formula  space group  system  method  remark  result  measured
BeTe₅Zn₄  No. 160  -  r2SCAN meta-GGA  -  calculated widest gap near the Fermi level 2.058 eV; calculated gap between filled and empty levels 2.058 eV  -
Ag₃RbTe₂  No. 164  -  HSE06 hybrid DFT  -  calculated widest gap near the Fermi level 2.596 eV; calculated gap between filled and empty levels 2.596 eV  -
TaP  I41md  -  B3PW91  doubtful  calculated widest gap near the Fermi level 0.266 eV; calculated gap between filled and empty levels 0.266 eV  band gap = 0 eV (metallic, no gap)
Br₂I₂Pt  No. 2  neutral Br-site vacancy (V_Br) (site 2 of 2), supercell of 30 atoms  DFT-LDA  doubtful  calculated widest gap near the Fermi level 0.365 eV  -
K2LaYO4  P2/m  Rb substituting for K (site 2 of 2), 1 in 8  HSE06 hybrid DFT  -  calculated widest gap near the Fermi level 5.022 eV; calculated gap between filled and empty levels 5.022 eV  -
La₃NbO₇  No. 20  -  r2SCAN meta-GGA  -  calculated widest gap near the Fermi level 3.499 eV; calculated gap between filled and empty levels 3.499 eV  La3NbO7 (phase not stated): band gap = 3.9 eV (powder)
LiRbSe₂Zn  No. 119  neutral Zn-on-Li antisite (Zn_Li), supercell of 25 atoms  DFT (PBEsol)  -  calculated widest gap near the Fermi level 1.873 eV; calculated gap between filled and empty levels 0.000 eV  -
OSSb₂Se  No. 12  neutral S-site vacancy (V_S), supercell of 30 atoms  HSE06+D3(BJ)  -  calculated widest gap near the Fermi level 1.318 eV; calculated gap between filled and empty levels 1.318 eV  -
ordered Cd₀.₃₇₅Zn₀.₆₂₅S₀.₂₅Te₀.₇₅  No. 8  Cd-site Ga (Ga_Cd) (next to 1 S and 3 Te), 1-in-6 replacement  HSE06 hybrid DFT  -  calculated widest gap near the Fermi level 1.221 eV; calculated gap between filled and empty levels 0.000 eV  -
wurtz-stannite Cu₂MgS₄Si  -  Si-site Ga (Ga_Si), 1-in-4 replacement  HSE06 hybrid DFT  -  calculated widest gap near the Fermi level 2.958 eV; calculated gap between filled and empty levels 0.000 eV  undoped Cu2MgS4Si (Pmn21): band gap = 3.2 eV (powder, UV/Vis/NIR diffuse reflectance)
MgSeO3  Pnma  S substituting for O (site 2 of 2), 1 in 24  DD-r²SCANH  -  calculated widest gap near the Fermi level 5.911 eV; calculated gap between filled and empty levels 5.911 eV  -
As₄Ga₂Sr₃  No. 15  -  evGW0@r²SCAN  -  calculated widest gap near the Fermi level 1.230 eV; calculated gap between filled and empty levels 1.230 eV  -
Ga₂HgS₂Se₂  No. 1  neutral Ga-site vacancy (V_Ga) (site 1 of 2), supercell of 35 atoms  DFT-LDA  doubtful  calculated widest gap near the Fermi level 0.480 eV  -
Al₆As₆GaP  No. 160  neutral As-site vacancy (V_As) (site 2 of 6), supercell of 42 atoms  DFT (PBEsol)  doubtful: the moment doesn't fit the electron count, so bands are partly filled on this k-mesh  calculated widest gap near the Fermi level 0.509 eV; calculated gap between filled and empty levels 0.000 eV  -
MgZn6Te7  R3m  Al substituting for Zn (site 5 of 6), 1 in 18  HSE06 hybrid DFT  -  calculated widest gap near the Fermi level 1.901 eV; calculated gap between filled and empty levels 0.000 eV  -
ordered In₀.₇₅Ga₀.₂₅Se  No. 160  In-site Sn (Sn_In) (site 2 of 3), 1-in-12 replacement  DD-r²SCANH  doubtful  calculated widest gap near the Fermi level 0.445 eV; net spin moment of the cell 0.250 μB; largest spin moment on one atom 0.042 μB  -
Al₂InNP₂  No. 119  -  DFT (PBEsol)  -  calculated widest gap near the Fermi level 0.311 eV; calculated gap between filled and empty levels 0.311 eV  -
ordered W₀.₅Mo₀.₅S₀.₂₅Te₁.₇₅  No. 1  Te-site Sb (Sb_Te) (site 6 of 7), 1-in-14 replacement  r²SCAN+rVV10  doubtful: the moment doesn't fit the electron count, so bands are partly filled on this k-mesh  calculated widest gap near the Fermi level 0.477 eV; calculated gap between filled and empty levels 0.000 eV  -
ordered Mg₀.₂₅Zn₀.₇₅O  No. 65  -  mBJ  -  calculated widest gap near the Fermi level 3.235 eV; calculated gap between filled and empty levels 3.235 eV  Mg0.25Zn0.75O (alloy, P63mc): band gap = 3.83 eV (film, optical absorption)
ordered ZnS₀.₃₇₅Se₀.₂₅Te₀.₃₇₅  No. 6  Se-site Sb (Sb_Se) (site 2 of 2), 1-in-4 replacement  HSEsol  doubtful  calculated widest gap near the Fermi level 0.759 eV; net spin moment of the cell 0.000 μB; largest spin moment on one atom 0.000 μB  -
beta-KP2SbSe6  P21  Ca substituting for K, 1 in 4  DFT (PBEsol)  -  calculated widest gap near the Fermi level 1.438 eV; calculated gap between filled and empty levels 0.000 eV  -
InGa7P6Sb2  Pm  -  HSE06 hybrid DFT  -  calculated widest gap near the Fermi level 1.119 eV; calculated gap between filled and empty levels 1.119 eV  -
2H delafossite copper aluminum oxide  -  Al-site Fe (Fe_Al), 1-in-8 replacement  DD-RSH-CAM  doubtful  calculated widest gap near the Fermi level 4.240 eV  -
chalcopyrite MgSiP2  I-42d  Mo substituting for Si, 1 in 16  HSE06 hybrid DFT  -  calculated widest gap near the Fermi level 1.441 eV; calculated gap between filled and empty levels 1.441 eV; net spin moment of the cell 2 μB; largest spin moment on one atom 1.312 μB  undoped MgSiP2 (chalcopyrite, I-42d): band gap = 2.34 eV (UV-vis-NIR transmittance)